{"formula": "NaLiAs2Se4", "sg": "Cm", "case": "+2% uniaxial strain along [010], other dimensions held", "xc": "DFT (LDA)", "remark": "doubtful", "CBM effective mass [m_e]": 0.12}
{"formula": "SrZrO3", "sg": "Pm-3m", "case": "on the lattice of SrTiO3", "xc": "WC", "CBM effective mass [m_e]": 0.41}
{"formula": "Cd6Mg2S3Se5", "sg": "Cm", "xc": "DFT-PBE", "formation energy per atom [eV per atom]": -0.79}
{"formula": "ordered In2S1.5Se1.5", "sg": "P2/m", "case": "-3% biaxial strain in the (001) plane", "xc": "r2SCAN+D3(BJ)", "V/N [Å³ per atom]": 23.4}
{"formula": "GeSn5", "sg": "P3m1", "xc": "DFT-PBEsol", "remark": "doubtful", "density of states within about 0.2 eV of the Fermi energy [states/eV per atom]": 0.089}
{"formula": "gallium aluminum oxide (GaAlO3)", "sg": "R32", "case": "-2.4% biaxial strain in the (10-10) plane", "xc": "DFT-r2SCAN", "calculated band gap [eV]": 5.19, "experiment": "GaAlO3 (alloy, R-3c): band gap 6.45 eV (film, XPS energy-loss onset)"}
{"formula": "tin carbide (Sn3C)", "sg": "P-3m1", "xc": "DFT (LDA)", "formation energy per atom [eV per atom]": 0.73}
{"formula": "copper niobium tungsten oxide (CuNbWO6)", "sg": "R3", "xc": "DFT-PBEsol", "calculated band gap [eV]": 0.70}
{"formula": "cesium lead iodide (CsPbI3)", "sg": "Pm-3m", "xc": "DFT-PBEsol", "calculated minimum direct energy gap [eV]": 1.192}
{"formula": "tungsten rhenium sulfide (WReS4)", "sg": "P-6m2", "xc": "rev-vdW-DF2", "density of states within about 0.2 eV of the Fermi energy [states/eV per atom]": 0.547, "spin polarisation near the Fermi level [%]": 15.15, "largest local spin magnetic moment μ_spin [μ_B]": 0.396}
{"formula": "GeC", "sg": "P3m1", "case": "-4.5% biaxial strain in the (0001) plane, other dimensions held", "xc": "GFN1-xTB (tight binding)", "calculated minimum direct energy gap [eV]": 3.699}
{"formula": "La2NiIn5Ga5", "sg": "I-4m2", "case": "+1.6% biaxial strain in the (001) plane", "xc": "DFT-PBE", "V/N [Å³ per atom]": 24.3}
{"formula": "LiCr2O4", "sg": "Fd-3m", "xc": "DFT-PBEsol", "remark": "doubtful: the average over energy may be far from the value at the Fermi level itself, and can even change the other way", "density of states within about 0.4 eV of the Fermi energy [states/eV per atom]": 0.519}
{"formula": "YSc5N6", "sg": "Pmmm", "case": "+1.6% biaxial strain in the (001) plane", "xc": "DFT-PBEsol", "V/N [Å³ per atom]": 12.0}
{"formula": "ordered Mg0.375Zn0.625O", "sg": "P3m1", "case": "+1.5% shear strain between [11-20] and [0001]", "xc": "DFT-PBEsol", "calculated band gap [eV]": 1.27}
{"formula": "wurtzite AlN", "sg": "P63mc", "case": "-1% biaxial strain in the (0001) plane", "xc": "MEAM (force field)", "strain energy [meV atom⁻¹]": 2.389, "average in-plane stress (tensile positive) [GPa]": -3.739}